{"formula": "LaLuP2", "sg": "P4/mmm", "xc": "r2SCAN meta-GGA", "cell volume per atom [Å^3/atom]": 24.7}
{"formula": "IrPt", "sg": "I41/amd", "xc": "vdW-DF2", "cell volume per atom [Å^3/atom]": 16.6}
{"formula": "monoclinic benzene (C₆H₆)", "sg": "P2₁/c, #14", "case": "at 3 GPa", "xc": "DFT-LDA", "cell volume per atom [Å^3/atom]": 7.2, "measured": "C6H6 (P21/c) at ambient pressure: volume = 8.58 Å³/atom (296 K, diffraction)"}
{"formula": "NbSnPtS₆", "sg": "P3m1, #156", "xc": "r²SCAN+rVV10", "theoretical density [g/cm3]": 5.379, "nearest-neighbor distance averaged over all atoms [Å]": 2.477, "unit-cell edge length a [Å]": 3.532, "lattice constant c [Å]": 17.12, "average nearest-neighbor distance at the 6-coordinate Nb site [Å]": 2.508}
{"formula": "PtCu₆Al₇", "sg": "P2/m, #10", "xc": "DFT (PBEsol)", "mean density of states in a window of roughly ±0.4 eV centred on EF [states/eV per atom]": 0.262}
{"formula": "CaIn₂Te₄", "sg": "I422, #97", "case": "-3% biaxial strain in the (001) plane", "xc": "PET-OMAD-S (machine-learned potential)", "energy difference ΔE with respect to the unstrained lattice [meV per atom]": 10.42, "average of the two in-plane principal stresses (tension taken as positive) [GPa]": -1.782}
{"formula": "Ga₅Al₃AsSb₇", "sg": "Pmm2, #25", "xc": "DFT (PBEsol)", "formation energy [eV atom⁻¹]": -0.14}
{"formula": "TaCoNi", "sg": "Cmcm", "xc": "optB88-vdW", "formation energy [eV atom⁻¹]": -0.30}
{"formula": "Zr2Si", "sg": "P63/mmc", "xc": "HISS", "remark": "doubtful: it includes the strain energy of another functional's geometry", "energy relative to the I4/mcm phase [meV per atom]": 249.7}
{"formula": "NaSrPbNbO₆", "sg": "F4̄3m, #216", "xc": "HSE06 hybrid DFT", "calculated energy gap [eV]": 3.47}
{"formula": "Mn2W7", "sg": "P-3m1", "xc": "PET-OMat-S (machine-learned potential)", "remark": "without LO-TO splitting", "highest phonon wavenumber at q = 0 (without LO–TO splitting) [cm-1]": 208}
{"formula": "SbAl₄N₂As₃", "sg": "I4̄m2, #119", "xc": "SCAN", "remark": "doubtful: it includes the strain energy of another functional's geometry", "formation energy [eV atom⁻¹]": -0.46}